First-principles data

| formula | space group | system | experiment | method | remark | result |
|---|---|---|---|---|---|---|
| WRuN | P2/m | - | - | DFT (r2SCAN) | - | enthalpy of formation 0.0 eV atom⁻¹ |
| intermetallic Sr₂IrNi | R3m | - | - | PBEsol+SOC | - | calculated band gap 0.0 eV |
| N | P6₃/mmc | at a pressure of 1 GPa | N2 (Pa-3) at ambient pressure: highest zone-centre phonon = 2328 cm⁻¹ (Raman) | r2SCAN+D3(BJ) | without LO-TO splitting | ω_max(Γ) 2420 cm-1 |
| C1 Cd1 Hf2 | R3m | - | - | DFT (PBEsol) | - | calculated band gap 0.0 eV |
| K2 O8 Pb1 S1 Se1 | R3m | - | - | HSE06+BSE | - | lowest direct exciton binding energy 1.494 eV; optical gap (lowest bright exciton) 4.874 eV; index of refraction at 589 nm (excitons included) 1.851 |
| IrPt4Al5 | P4/m | - | - | LDA+SOC | doubtful | density of states within about 0.2 eV of the Fermi energy 0.324 states/eV per atom |
| N8 Si5 Zr1 | R3̄m | - | - | GLLB-SC | - | calculated band gap 3.5 eV |
| lead titanium oxide PbTi₄O₉ | C2 | - | - | r2SCAN+rVV10 | - | mh* (harmonic average over directions) 3.028 mₑ |
| Ba1 C1 F1 | C2/m | +2.4% biaxial strain in (001), no Poisson relaxation | - | DFT (r2SCAN) | without LO-TO splitting | ω_max(Γ) 1894 cm-1 |
| intermetallic LaPt₅Al₂ | I4/mmm | - | - | optB88-vdW | - | density of states within about 0.2 eV of the Fermi energy 0.290 states/eV per atom |
| intermetallic NbIr₃ | Pm3̄m | - | - | SCAN | - | density of states within about 0.2 eV of the Fermi energy 0.332 states/eV per atom; ⟨vF⟩ 6.595 10⁵ m/s |
| SrRhGa | P4/nmm | -1.5% biaxial strain in the (001) plane | - | DFT (r2SCAN) | without LO-TO splitting | ω_max(Γ) 239 cm-1 |